Formula	Space group	Case	Functional	Remark	Result	experiment
rhombohedral ordered Sc0.6Ga0.2Al0.2N	#160	-	r²SCAN+rVV10	-	calculated minimum direct band gap 1.927 eV	-
CaFCl	P63/mmc	+1.5% uniaxial strain along [1-100]	PBE+D3	-	electron effective mass m* 0.56 m0	-
hexagonal InGa2N3	#186	-	HSE06	-	calculated minimum direct band gap 1.559 eV	-
Ga2AlPAs2	P3m1	-	PET-OMat-S (machine-learned potential)	-	formation enthalpy -0.41 eV per atom	-
SnSi4C5	R3m	-	GFN1-xTB (tight binding)	-	calculated minimum direct band gap 2.589 eV	-
orthorhombic Pb2ScKO6	#38	-	MACE-MPA-0 (machine-learned potential)	-	lowest zone-centre optic mode frequency (negative when imaginary) -58.56 cm-1	-
monoclinic Sc2MgGeO6	#14	at a pressure of 10 GPa	r²SCAN+D3(BJ)	-	orientationally averaged effective hole mass (harmonic average) 1.243 m0	-
ZnIn2S4	Fd-3m	-0.8% uniaxial strain along [111]	LDA	-	volume 20.6 Å3/atom	unstrained ZnIn2S4 (Fd-3m): volume = 21.21 Å³/atom (diffraction)
orthorhombic bismuth trisulfide	#62	+1% [010] uniaxial strain	PBE+D3(BJ)	-	orientationally averaged effective hole mass (harmonic average) 1.851 m0; strain energy per atom 0.492 meV per atom; uniaxial stress σ (positive in tension) 0.722 GPa	-
CoAl4	R-3m	-	SevenNet-0 (machine-learned potential)	without LO-TO splitting	highest phonon wavenumber at q = 0 (without LO–TO splitting) 319 cm-1	-
B1 lead(II) selenide	-	-	PBEsol	-	unit cell dimension a 6.103 Å; mass per unit volume 8.362 g/cm³; average nearest-neighbor distance ⟨dNN⟩ 3.051 Å; d_min(Pb–first shell) 3.051 Å; d_max from Pb to its first coordination shell 3.051 Å	a = 6.127 Å (NaCl type, 300 K), density = 8.1 g/cm³ (300 K)
α-cristobalite GeO2	P41212	+2.4% biaxial strain in the (001) plane	PET-OMat-S (machine-learned potential)	-	strain energy per atom 2.644 meV per atom; average in-plane stress (tensile positive) 1.075 GPa	-
willemite-II silicon nitride	-	-	HSE06	-	calculated minimum direct band gap 5.665 eV	Si3N4 (γ, spinel, Fd-3m): band gap = 5.05 eV (direct)
Sn2STe	P4/mmm	-	PBEsol	-	volume 27.7 Å3/atom	-
FeBN2	P-6m2	-	r²SCAN+rVV10	-	N(EF) 0.387 states/eV per atom; average Fermi velocity 3.474 10⁵ m/s	-
Hf3ZrMo8	R3m	-	PET-OMAD-S (machine-learned potential)	without LO-TO splitting	highest phonon wavenumber at q = 0 (without LO–TO splitting) 327 cm-1	-
trigonal HfZr5CN5	#156	-	AM05	-	calculated band gap 0.00 eV	-
tetragonal silver gallium oxide	#122	-	MACE-MPA-0 (machine-learned potential)	without LO-TO splitting	highest phonon wavenumber at q = 0 (without LO–TO splitting) 670 cm-1	AgGaO2 (3-layer polytype, R-3m): highest zone-centre phonon = 674 cm⁻¹ (powder, Raman)
orthorhombic Mo2Ti2CN	#44	(100)-plane biaxial strain: -0.8%	PBEsol	-	d_max from N to its first coordination shell 2.099 Å; strain perpendicular to the (100) plane 0.459 %	-
tetragonal hafnium orthosilicate	#113	-	HSE06@PBE	-	calculated band gap 5.08 eV	HfSiO4 (amorphous): band gap = 6.0 eV
cubic AlLu4LiSe8	#216	-	revTPSS	doubtful: it includes the strain energy of another functional's geometry	formation enthalpy -1.65 eV per atom	-
trigonal ZnCoO2	#156	(0001)-plane biaxial strain: -1.2%	PBEsol	-	unit cell dimension a 3.148 Å; lattice parameter c 15.87 Å; mass per unit volume 5.714 g/cm³; average nearest-neighbor distance ⟨dNN⟩ 1.941 Å; d_min(Co–first shell) 1.915 Å; d_max from Co to its first coordination shell 1.958 Å	-
orthorhombic SnZnAg2Te4	#42	-	SevenNet-0 (machine-learned potential)	-	volume 33.1 Å3/atom	-
tetragonal TiSr2N2F2	#139	-	PBEsol	-	mass per unit volume 4.703 g/cm³; average nearest-neighbor distance ⟨dNN⟩ 2.204 Å; unit cell dimension a 4.034 Å; lattice parameter c 12.54 Å; F-site bond distance averaged over the first neighbor shell 2.167 Å	-